We ran PET-MAD-S 1.6 (machine-learned potential) on hexagonal close-packed ruthenium metal (+0.75% biaxial strain in the (0001) plane) and found that its lowest Γ-point phonon frequency excluding acoustic modes (imaginary reported as negative) is 186.5 cm^-1.
We ran HSE06@PBE on YInN2 in P4/nmm, no. 129 and found that its calculated band gap is 1.70 eV.
We ran PBEsol on HfMoN2 in P-6m2, no. 187 (-0.75% biaxial strain in the (0001) plane) and found that its N(E) within ~0.2 eV of EF is 0.600 states/eV per atom, its ⟨vF⟩ is 2.719 10⁵ m/s, its elastic strain energy is 2.218 meV per atom and its ⟨σ∥⟩ (tension positive) is -3.944 GPa.
When NbTa2Al6 in C222, no. 21 is calculated with MACE-MPA-0 (machine-learned potential), the formation energy is -0.19 eV per atom.
When selenium in P3121, no. 152 is calculated with vdW-DF-cx (remark: without LO-TO splitting), the highest phonon wavenumber at q = 0 (without LO–TO splitting) is 197 cm^-1. In the lab, Se (trigonal, P3121) shows a highest zone-centre phonon of 237 cm⁻¹ (A1 mode, Raman scattering).
We ran PBEsol on NiMn in R-3m, no. 166 (remark: doubtful) and found that its volume is 10.3 A^3/atom. Experiment gives NiMn (P4/mmm) a volume of 11.89 Å³/atom (diffraction).
When rock-salt strontium sulphide in Fm-3m, no. 225 (at 1.5 GPa) is calculated with HSE06@PBE, the calculated lowest direct bandgap is 4.011 eV. Measurements on SrS (NaCl structure, Fm-3m) at ambient pressure find a smallest direct gap of 4.83 eV (2 K, at X).
We ran GW (G₀W₀@PBE) on ordered Mg0.75Zn0.25O in P4/mmm, no. 123 and found that its calculated lowest direct bandgap is 5.676 eV.
We ran GFN1-xTB (tight binding) on Ga6AsN5 in P31m, no. 157 (+1.6% biaxial strain in the (0001) plane, other dimensions held) and found that its elastic strain energy is 4.573 meV per atom and its ⟨σ∥⟩ (tension positive) is 3.094 GPa.
We ran SCAN on ReSTe in R3m, no. 160 and found that its N(E) within ~0.2 eV of EF is 0.736 states/eV per atom and its ⟨vF⟩ is 3.208 10⁵ m/s.
When Zn5HgS6 in P3m1, no. 156 is calculated with PBE0@PBE, the calculated lowest direct bandgap is 2.652 eV.
We ran PET-OMat-S+D3(BJ) (machine-learned potential) on Si6GeSn5 in P3m1, no. 156 and found that its Hill shear modulus is 34.36 GPa, its Young's modulus E in the Hill approximation is 83.03 GPa, its single-crystal elastic constant C11 is 94.52 GPa, its single-crystal elastic constant C12 is 26.37 GPa, its single-crystal elastic constant C13 is 15.20 GPa and its single-crystal elastic constant C33 is 125.7 GPa.
We ran PBE on Y2Si3N4O3 in P-421m, no. 113 and found that its calculated lowest direct bandgap is 3.475 eV.
We ran WC on ordered Si0.5Sn0.5 in Fm-3m, no. 225 (remark: doubtful: it includes the strain energy of another functional's geometry) and found that its energy relative to the Cm phase is 137.7 meV per atom.
We ran GFN1-xTB (tight binding) on fcc copper and found that its Hill shear modulus is 17.60 GPa, its Young's modulus E in the Hill approximation is 48.85 GPa, its single-crystal elastic constant C11 is 86.32 GPa, its single-crystal elastic constant C12 is 65.28 GPa and its single-crystal elastic constant C44 is 24.85 GPa. In experiments on it, the shear modulus is 46 GPa (99.90% pure), the Young's modulus is 130 GPa (fcc), the C11 is 167 GPa (fcc, 300 K, electromagnetic acoustic resonance), the C12 is 122.1 GPa (single crystal, 298 K) and the C44 is 75.4 GPa (at room temperature, by averaging published measurements, on single crystals).
When VMoN2 in P-3m1, no. 164 (+3% biaxial strain in the (0001) plane, other dimensions held) is calculated with PBEsol, the lowest Γ-point phonon frequency excluding acoustic modes (imaginary reported as negative) is 211.8 cm^-1.
We ran PBE+D3(BJ) on Nb2W2SSe7 in Pm, no. 6 and found that its volume is 20.2 A^3/atom.
We ran PBEsol on NaBa4Bi3O in I4/mcm, no. 140 (+1% uniaxial strain along [001]) (remark: doubtful: the gap is so narrow that the bands may be inverted) and found that its CBM effective mass is 0.39 m₀.
We ran PBEsol on rock-salt ZnS in Fm-3m and found that its compression modulus is 100 GPa. In the lab, ZnS (Fm-3m) shows a bulk modulus of 85 GPa (high-pressure phase, powder, isothermal, extrapolated to zero pressure, derivative assumed 4, static compression).
We ran r²SCAN on TaW in P2/m, no. 10 (-0.5% uniaxial strain along [100]) and found that its unit-cell edge length a is 2.800 Å, its length of lattice vector b is 4.575 Å, its lattice parameter c is 10.51 Å, its volumetric mass density is 18.05 g cm⁻³, its mean nearest-neighbour (NN) spacing is 2.752 Å and its shortest Ta nearest-neighbour distance is 2.743 Å.
We ran PBEsol on cesium trichlorocuprate(II) in C2221, no. 20 (+1% biaxial strain in the (001) plane) (remark: doubtful) and found that its CBM effective mass is 4.12 m₀.
When anatase hafnia is calculated with PBEsol, the static dielectric constant ε0 is 12.8. Experimentally, HfO2 (phase not stated) has a static permittivity of 25 (298 K).
We ran PBE on CaMgNb2P4 in P4/mmm (on the lattice of CaMgTi2P4) and found that its single-crystal elastic constant C44 is 47.59 GPa, its Poisson's ratio (Voigt–Reuss–Hill average) is 0.266, its polycrystalline longitudinal elastic wave velocity vl is 6.651 km s⁻¹, its aggregate shear-wave velocity VS is 3.753 km s⁻¹ and its Debye temperature from elastic wave velocities is 474.2 K.
When ordered In0.25Ga0.75Te in P3m1, no. 156 is calculated with r2SCAN+D3(BJ), the volume is 31.6 A^3/atom.